DFT results

| crystal | space group | system | functional | volume [Å³ per atom] | observed |
|---|---|---|---|---|---|
| Ti2InSi | P4/mmm | - | PET-OMAD-S (machine-learned potential) | 16.2 | - |
| WCl6 | R-3 | - | r2SCAN+D3(BJ) | 25.3 | volume 25.50 Å³/atom (diffraction) |
| Ir$_2$Ni$_4$Al$_2$C | #123 | - | DFT-PBEsol | 11.6 | - |
| Sc$_3$AlN$_4$ | #11 | - | DFT-PBEsol | 10.5 | - |
| Cr$_4$NiGaC$_2$ | #187 | - | DFT (LDA) | 10.1 | - |
| triclinic CuWO$_4$ | #2 | - | PET-OMAD-S (machine-learned potential) | 11.0 | volume 11.02 Å³/atom (diffraction) |
| Mg4In3Ge | P4/mmm | - | PET-OMat-S (machine-learned potential) | 22.6 | - |
| C$_4$Br$_2$F$_6$Te | #15 | at 1.5 GPa | r2SCAN+D3(BJ) | 16.4 | - |
| Ca$_5$Au$_4$Mg | #123 | - | SevenNet-0 (machine-learned potential) | 25.7 | - |
| Sn$_3$S$_2$Se$_2$Te$_2$ | #156 | P3m1 order with 0% unlike pairs | r2SCAN+D3(BJ) | 27.1 | - |
| La6Bi3PS2 | C2/m | - | DFT-PBEsol | 30.0 | - |
| In$_5$AsAlP$_7$ | #160 | - | PET-MAD-S 1.6 (machine-learned potential) | 24.4 | - |